According to r2SCAN, barium lanthanum indate [No. 29] has a volume per atom of 16.4 Å³/atom. At the r2SCAN level, Cd2H2O6Se [No. 15] shows a volume per atom of 12.5 Å³/atom. According to r2SCAN, Cr3Ir [No. 223] has a volume per atom of 13.1 Å³/atom. Experimentally, Cr3Ir (Pm-3n) has a volume of 12.85 Å³/atom (diffraction). According to r2SCAN+U+rVV10, C4H6NiO6 [No. 14] has a volume per atom of 8.6 Å³/atom. When it is measured, the volume is 9.56 Å³/atom (298 K, diffraction). According to r2SCAN, B14CrMg [No. 74] has a volume per atom of 7.7 Å³/atom. At the r2SCAN level, Fe4Ge2Lu [No. 58] shows a volume per atom of 14.6 Å³/atom. At the r2SCAN level, AgGeMgPd [No. 216] shows a volume per atom of 16.2 Å³/atom. At the r2SCAN level, BaYGe4N7 [P63mc] shows a volume per atom of 13.5 Å³/atom. At the r2SCAN level, In3Y2 [No. 43] shows a volume per atom of 26.2 Å³/atom. According to r2SCAN, InZn11 [No. 141] has a volume per atom of 15.8 Å³/atom. At the r2SCAN+rVV10 level, C16H20N2OS [No. 2] shows a volume per atom of 9.2 Å³/atom. At the r2SCAN level, Na2O4PuSr [No. 10] shows a volume per atom of 15.0 Å³/atom.